Calculations on tetragonal Si3Ge2Sn (I-4m2) with vdW-DF3-opt2 (remark: without LO-TO splitting) yield an ω_max(Γ) of 447 cm⁻¹. With HSE06, we obtain for RbCsHg2As2 (P-3m1) (remark: without LO-TO splitting) an ω_max(Γ) of 143 cm⁻¹. Calculations on orthorhombic TiCs2Se3 (Cmcm) (in the unit cell of Cs2ZrSe3) with MACE-MPA-0+D3(BJ) (machine-learned potential) (remark: without LO-TO splitting) yield an ω_max(Γ) of 339 cm⁻¹. With HSE06, we obtain for Be2ZnHgS4 (P-42m) (+1% biaxial strain in the (001) plane) (remark: without LO-TO splitting) an ω_max(Γ) of 537 cm⁻¹. With PBEsol, we obtain for Ba4TeSe3 (R-3m) (remark: without LO-TO splitting) an ω_max(Γ) of 156 cm⁻¹. Calculations on orthorhombic Al3Ga2P4As (Imm2) (biaxially strained by -1.2% in the (010) plane) with r2SCAN (remark: without LO-TO splitting) yield an ω_max(Γ) of 474 cm⁻¹. Calculations on orthorhombic ZnHg4Se2Te3 (Imm2) (under +1.5% shear between [001] and [010]) with PBEsol (remark: without LO-TO splitting) yield an ω_max(Γ) of 180 cm⁻¹. With PET-OMAD-S (machine-learned potential), we obtain for In2O3 (C2/m) (remark: without LO-TO splitting) an ω_max(Γ) of 627 cm⁻¹. Experiment gives In2O3 (cubic bixbyite, Ia-3) a highest zone-centre phonon of 628 cm⁻¹ (powder, 300 K, Raman scattering). Calculations on cubic ZnCdNa2F6 (Fm-3m) with r2SCAN (remark: without LO-TO splitting) yield an ω_max(Γ) of 564 cm⁻¹. Calculations on monoclinic Ba4As2ClBr (P2/m) with SevenNet-l3i5 (machine-learned potential) (remark: without LO-TO splitting) yield an ω_max(Γ) of 161 cm⁻¹. With r2SCAN+D3(BJ), we obtain for orthorhombic GaInP2 (Cmmm) (remark: without LO-TO splitting) an ω_max(Γ) of 386 cm⁻¹. As measured, GaInP2 (alloy, F-43m) has a highest zone-centre phonon of 372 cm⁻¹ (infrared transmission). With PBEsol, we obtain for orthorhombic Al2PtRh (Cmmm) (remark: without LO-TO splitting) an ω_max(Γ) of 339 cm⁻¹. With LDA, we obtain for orthorhombic Mg4STe3 (Amm2) (remark: without LO-TO splitting) an ω_max(Γ) of 311 cm⁻¹. With rVV10, we obtain for trigonal Sn3GeS2Se6 (P3m1) (biaxially strained by -1.6% in the (0001) plane) (remark: without LO-TO splitting) an ω_max(Γ) of 306 cm⁻¹. Calculations on cubic BeO2 (Pa-3) (biaxially strained by -1% in the (001) plane) with PBEsol (remark: without LO-TO splitting) yield an ω_max(Γ) of 950 cm⁻¹. With PBEsol, we obtain for cubic AgRuMo6 (Pm-3) (remark: without LO-TO splitting) an ω_max(Γ) of 256 cm⁻¹.